First-principles data

MACE-MPA-0 (machine-learned potential) predicts that Ru₄HgPb (space group No. 187) has a formation energy of 0.74 eV per atom. GGA-PBE predicts that K₈SeS₃ (space group No. 221) has an electron band mass of 0.35 m₀. GGA-PBE gives WMo (space group No. 65) (-1% biaxial strain in the (100) plane) a longest center-to-vertex distance in the Mo coordination polyhedron of 2.737 Å and an out-of-plane strain ε⊥ for the (100) orientation of 0.717 %. r²SCAN gives ZrTi7Si8 (space group Pmmm) a V/N of 14.9 Å³ per atom. GGA-PBEsol predicts that K₂CoI₄ (space group No. 11) has a cell length a of 7.534 Å, a lattice constant b of 7.912 Å, a lattice constant c of 9.682 Å, a calculated density of 3.919 g/cc, an average distance from each atom to its closest neighbor of 2.815 Å and a β (conventional cell) of 108.8 °. GGA-PBEsol predicts that SnPtCo₂O₄ (space group No. 12) (+1.6% biaxial strain in the (001) plane, other dimensions held) has a D(E) averaged from about 0.2 eV below to about 0.2 eV above EF of 0.266 states/eV per atom and a mean in-plane stress σ∥ (positive = tensile) of 7.519 GPa. TPSS predicts that TaTiCSi (space group No. 160) (remark: doubtful: it includes the strain energy of another functional's geometry) has a formation energy of -0.64 eV per atom. GGA-PBEsol predicts that MoCr₃ (space group No. 65) has a calculated band gap of 0.00 eV. DFT-LDA predicts that 6H-silicon carbide has a relative energy vs. the P63/mmc polymorph of -677.2 meV per atom. WC gives Pt2GeSi (space group Pmc21) a D(E) averaged from about 0.2 eV below to about 0.2 eV above EF of 0.239 states/eV per atom. GGA-PBE gives SrSc₂SnO₆ (space group No. 155) a V/N of 13.3 Å³ per atom. PBE+D3(BJ) predicts that InS (indium monosulfide) (space group No. 160) has a calculated density of 4.658 g/cc, an average distance from each atom to its closest neighbor of 2.533 Å, a cell length a of 3.880 Å, a lattice constant c of 24.10 Å and an average S-site bond length (3 nearest neighbors) of 2.533 Å. In the lab, InS (Pnnm) shows a density of 5.18 g/cm³. GGA-PBEsol gives hexagonal Mg₂Ni (-2.4% biaxial strain in the (10-10) plane) a V/N of 16.1 Å³ per atom. As measured, unstrained Mg2Ni (P6222) has a volume of 17.25 Å³/atom (diffraction). WC gives SrIBr (strontium bromide iodide) (space group No. 129) (at 1.5 GPa) a calculated band gap of 3.06 eV. Experiment gives SrIBr (Pnma) at ambient pressure an optical gap of 5.7 eV (78 K). GGA-PBEsol predicts that MgZnO2 (space group Cm) (-3% biaxial strain in the (001) plane) has a strain energy per atom of 12.86 meV per atom and a mean in-plane stress σ∥ (positive = tensile) of -5.771 GPa. GGA-PBE predicts that Ag₂TaAsO₆ (space group No. 148) has a lowest Γ-point phonon frequency excluding acoustic modes (imaginary reported as negative) of 81.56 cm⁻¹. GGA-PBEsol predicts that ThRh (space group No. 63) has a calculated band gap of 0.00 eV. In experiments on ThRh (Cmcm), the band gap is 0 eV (B_f, a metal, no gap). optB86b-vdW predicts that NiCl2 (space group C2/m) (remark: not the ground state) has a net magnetic moment μ of 0.00 μB/atom. r²SCAN predicts that cubic perovskite BaMoO3 (space group Pm-3m) (remark: without LO-TO splitting) has a highest-frequency Γ mode without LO–TO splitting of 536 cm⁻¹. GGA-PBEsol gives SnGeSeTe (space group No. 160) (-1.5% biaxial strain in the (0001) plane) a V/N of 25.9 Å³ per atom. GGA-PBE predicts that ScAlP₂ (space group No. 156) (at 4 GPa) has a cell length a of 3.957 Å, a lattice constant c of 6.579 Å, a calculated density of 2.493 g/cc, an average distance from each atom to its closest neighbor of 2.390 Å, a shortest Sc–neighbor distance in the first coordination shell of 2.475 Å and a longest center-to-vertex distance in the Sc coordination polyhedron of 2.567 Å. GGA-PBE predicts that a two-dimensional structure of Ga₂SeTe₂ has an average distance from each atom to its closest neighbor of 2.754 Å, a thickness excluding van der Waals radii of 6.535 Å, a cell length a of 3.893 Å and an average Ga-site bond length (6 nearest neighbors) of 2.779 Å. r2SCAN+rVV10 predicts that GaBN₂ (space group No. 189) (at 1 GPa) has a ΔV/V0 of -2.406 %. r²SCAN gives Co₂NiZn₇O₁₀ (space group No. 156) a largest atomic spin magnetic moment of 2.630 Bohr magnetons. MACE-MPA-0 (machine-learned potential) gives AgCrSeTe (space group No. 160) (+3% biaxial strain in the (0001) plane) a V/N of 29.6 Å³ per atom. MACE-MPA-0 (machine-learned potential) gives Ba₂CaZr₃O₉ (space group No. 65) a V/N of 15.1 Å³ per atom. MACE-MPA-0+D3(BJ) (machine-learned potential) gives LaP₅ (lanthanum pentaphosphide) (space group No. 11) (+0.75% biaxial strain in the (001) plane) (remark: doubtful: it relaxed to a cell whose proportions differ from the given one's by over 8%) a strain energy per atom of 0.879 meV per atom and a mean in-plane stress σ∥ (positive = tensile) of 0.977 GPa. TPSS gives RuCoNi₂ (space group No. 187) a D(E) averaged from about 0.2 eV below to about 0.2 eV above EF of 1.330 states/eV per atom, a mean Fermi speed of 2.579 10⁵ m/s, a spin polarization near the Fermi level of -34.91 % and a largest atomic spin magnetic moment of 1.780 Bohr magnetons. PBE+D3(BJ) predicts that VPt₂Se₄Te₂ (space group No. 164) (at 4 GPa) has a ΔV/V0 of -5.288 %. GGA-PBEsol gives rock-salt cesium iodide (-3% biaxial strain in the (001) plane) a calculated lowest direct bandgap of 3.985 eV. In the lab, CsI (B2 (CsCl type), Pm-3m) shows a band gap of 6.4 eV (at zero pressure). PBE+D3(BJ) predicts that GeSiC₂ (space group No. 187) (at 4 GPa) has a cell length a of 3.157 Å, a lattice constant c of 6.343 Å, a calculated density of 3.783 g/cc, an average distance from each atom to its closest neighbor of 1.823 Å, a shortest C–neighbor distance in the first coordination shell of 1.823 Å and a longest center-to-vertex distance in the C coordination polyhedron of 1.823 Å. DFT-LDA predicts that SrCdPF (space group No. 129) has a V/N of 18.8 Å³ per atom.